{"formula": "CdMgSe2", "sg": "P-4m2", "xc": "r2SCAN+rVV10", "volume [Å³/atom]": 27.1}
{"formula": "Ge2Ir2Th", "sg": "P4/nmm", "xc": "DFT (r2SCAN)", "volume [Å³/atom]": 18.4}
{"formula": "AlPd2", "sg": "Pnma", "case": "(001) facet", "xc": "DFT (r2SCAN)", "surface energy [J/m2]": 1.74}
{"formula": "Zn2NiTa2O8", "sg": "C2/c", "case": "temperature: 300, mass of: Zn, mass: 24.3", "xc": "Boltzmann equation in r2SCAN+U, with Zn's mass set to 24.3", "mean width of the phonons, as a share of their frequency, at 300 K by the Boltzmann equation in r2SCAN+U, with one element's mass changed [%]": 2.20, "share of the lattice thermal conductivity that is tunnelling between modes at 300 K by the Boltzmann equation in r2SCAN+U, with one element's mass changed [%]": 11.00, "share of the heat-carrying phonons' scattering that is by four-phonon collisions at 300 K by the Boltzmann equation in r2SCAN+U, with one element's mass changed [%]": 6.0, "free path beyond which half of the heat is carried at 300 K by the Boltzmann equation in r2SCAN+U, with one element's mass changed [nm]": 54.6}
{"formula": "Pb3SnTe4", "sg": "P4/mmm", "xc": "r2SCANh", "calculated band gap [eV]": 0.85}
{"formula": "AlCu2GaO4", "sg": "P-3m1", "case": "temperature: 300", "xc": "DFT (PBEsol)", "lattice thermal conductivity in its best direction at 300 K by the Boltzmann equation in PBEsol [W/(m K)]": 48.86, "mean lattice thermal conductivity with one isotope of each element at 300 K by the Boltzmann equation in PBEsol [W/(m K)]": 37.13, "share of the heat-carrying phonons' scattering that is by four-phonon collisions at 300 K by the Boltzmann equation in PBEsol [%]": 9.0, "free path beyond which half of the heat is carried at 300 K by the Boltzmann equation in PBEsol [nm]": 137.2, "lattice thermal conductivity along a at 300 K by the Boltzmann equation in PBEsol [W/(m K)]": 30.36, "lattice thermal conductivity along b at 300 K by the Boltzmann equation in PBEsol [W/(m K)]": 30.36}
{"formula": "La2Rh4In3", "sg": "Cmce", "xc": "DFT (r2SCAN)", "volume [Å³/atom]": 20.6}
{"formula": "AgAlTe2", "sg": "I-42d", "experiment": "volume 29.31 Å³/atom (diffraction)", "xc": "HSEsol", "volume [Å³/atom]": 29.8}
{"formula": "Sb2Se2Te", "sg": "R-3m", "case": "temperature: 300, bands: hse06, doping: 19", "xc": "r2SCAN's bands fitted to HSE06's (with spin-orbit coupling)", "band gap of the bands used, in HSE06 with spin-orbit coupling, negative for an overlap [eV]": 0.51}
{"formula": "CdAs2", "sg": "I4122", "xc": "DFT (r2SCAN)", "electron-phonon coupling λ with 0.05 holes per atom in r2SCAN": 0.287, "logarithmic mean energy of the phonons that couple with 0.05 holes per atom in r2SCAN [meV]": 10.3, "superconducting temperature by anisotropic theory with 0.05 holes per atom in r2SCAN [K]": 0.0, "superconducting temperature with 0.05 holes per atom in r2SCAN [K]": 0.0}
{"formula": "CaIn4Ni", "sg": "Cmcm", "xc": "DFT (r2SCAN)", "resistivity times mean free path [10⁻¹⁶ Ω m²]": 16.5, "resistivity times mean free path, along the best axis [10⁻¹⁶ Ω m²]": 12.5, "resistivity times mean free path, along the worst axis [10⁻¹⁶ Ω m²]": 22.9, "spin polarisation of the current, negative for the minority spin [%]": 0.00}
{"formula": "low-temperature AsLi3O4", "experiment": "formation enthalpy -1702 kJ/mol (298 K, Barin's thermochemical tables)", "xc": "r2SCANh", "energy of formation [eV/atom]": -2.10}
{"formula": "Pb4S3Se", "sg": "R-3m", "xc": "r2SCAN+rVV10", "shear modulus [GPa]": 32, "Young's modulus [GPa]": 82}
{"formula": "O2Pb", "sg": "Pnma", "xc": "DFT (r2SCAN)", "shear modulus [GPa]": 41, "Young's modulus [GPa]": 110}
{"formula": "InLu3N2", "sg": "P6_3/mmc", "xc": "r2SCAN+rVV10", "net moment [μB/atom]": 0.00}
{"formula": "AgPS", "sg": "Pnma", "xc": "perturbation theory (r2SCAN)", "electronic permittivity, as AMSET was given it": 9.1}
{"formula": "MgOSc2", "sg": "R-3m", "xc": "DFT (r2SCAN)", "shear modulus [GPa]": 42, "Young's modulus [GPa]": 107}
{"formula": "OScTi", "sg": "P-3m1", "xc": "DFT (r2SCAN)", "shear modulus [GPa]": 96, "Young's modulus [GPa]": 236}
{"formula": "Lu4Hf3O12", "sg": "P-1", "xc": "DFT (r2SCAN)", "density [g/cm³]": 9.94, "energy above competing phases [meV/atom]": -15, "cohesive energy [eV/atom]": 7.56}
{"formula": "RuTeSe", "sg": "P213", "xc": "hybrid DFT (HSE06)", "calculated band gap [eV]": 1.20}
{"formula": "CaC2-III", "sg": "C2/m", "experiment": "CaC2 (C11, I4/mmm): formation enthalpy -59.8 kJ/mol, or -0.207 eV/atom (298 K)", "xc": "r2SCAN+rVV10", "energy of formation [eV/atom]": -0.14}
{"formula": "orthorhombic CaO3Zr", "sg": "Pnma", "xc": "r2SCAN with the gap of HSE06, with independent particles", "film's extinction coefficient k at 193 nm": 0.46, "film's refractive index n at 193 nm": 2.84}
{"formula": "Pd2Se3", "sg": "Pbcn", "xc": "r2SCAN+rVV10", "energy of formation [eV/atom]": -0.30}
{"formula": "CdMgP4Si2", "sg": "I-4", "xc": "derived from AMSET without the carriers' screening of phonons (r2SCAN's bands fitted to HSE06's, with spin-orbit coupling), and from the phonons' Boltzmann equation (r2SCAN)", "peak figure of merit with holes at 600 K for the lattice scaled from 300 K": 0.229}
{"formula": "AsInTe3", "sg": "P2_1/m", "xc": "Boltzmann equation in r2SCAN+rVV10", "remark": "without scattering by electrons", "ratio of the lattice thermal conductivity in r2SCAN with dispersion forces at 300 K in the best direction to that in the worst": 3.37, "lattice thermal conductivity in its worst direction at 300 K by the Boltzmann equation in r2SCAN [W/(m K)]": 0.47, "mean lattice thermal conductivity at 300 K by the Boltzmann equation in r2SCAN [W/(m K)]": 1.10}
{"formula": "O4S3Y4", "sg": "Amm2", "xc": "hybrid DFT (HSE06)", "energy of formation [eV/atom]": -3.04}
{"formula": "MgO7S2", "sg": "P-1", "xc": "Boltzmann equation in r2SCAN", "share of the lattice thermal conductivity that is tunnelling between modes at 300 K by the Boltzmann equation in r2SCAN [%]": 19.08, "ratio of the best direction's lattice thermal conductivity to the worst's at 300 K by the Boltzmann equation in r2SCAN": 1.84, "lattice thermal conductivity in its worst direction at 300 K by the Boltzmann equation in r2SCAN [W/(m K)]": 1.32, "mean width of the phonons, as a share of their frequency, at 300 K by the Boltzmann equation in r2SCAN [%]": 3.63, "mean lattice thermal conductivity in r2SCAN at 300 K [W/(m K)]": 1.8}
{"formula": "Sn2Ti", "sg": "Fddd", "case": "temperature: 300", "xc": "self-consistent phonons (a learned potential corrected by r2SCAN, on DFT's structure as the potential relaxed it when warm)", "lowest static frequency in the superlattice at 300 K by SCPH in a potential corrected to r2SCAN [cm⁻¹]": 29, "static frequency of the softest mode that doubles the cell at 300 K by SCPH in a potential corrected to r2SCAN [cm⁻¹]": 29, "static frequency of the lowest optical mode at Γ at 300 K by SCPH in a potential corrected to r2SCAN [cm⁻¹]": 50, "anharmonicity σ, with zero-point motion, at 300 K by SCPH in a potential corrected to r2SCAN": 0.21, "volume at 300 K by SCPH in a potential corrected to r2SCAN [Å³ per atom]": 22.67, "vibrational free energy at 300 K by SCPH in a potential corrected to r2SCAN [meV per atom]": -42.0}
{"formula": "YThAs2", "sg": "I41/amd", "xc": "DFT (r2SCAN)", "product of λ and the phonons' mean square energy in r2SCAN [meV²]": 75, "logarithmic mean energy of the phonons that couple in r2SCAN [meV]": 16.0, "thermodynamic critical field at 0 K [mT]": 0}
{"formula": "SrCaCd4", "sg": "P6/mmm", "xc": "DFT (r2SCAN)", "energy of formation [eV/atom]": -0.37}
{"formula": "Dy6Ni2Ga", "sg": "Immm", "case": "(110) surface, no spin", "xc": "DFT (r2SCAN)", "work function [eV]": 3.53}
{"formula": "Ruddlesden–Popper O7Sr3Ti2", "xc": "DFT (r2SCAN)", "lattice thermal conductivity in its best direction at 300 K by the Boltzmann equation in r2SCAN [W/(m K)]": 5.69}